CsNdO2 (P63/mmc): theory against experiment

Volume
- calculated, r²SCAN: 20.24 Å³/atom
- calculated, PBE: 20.64 Å³/atom
- calculated, HSEsol: 19.53 Å³/atom
- calculated, r2SCAN+rVV10: 19.94 Å³/atom
- experiment: 20.03 Å³/atom (diffraction)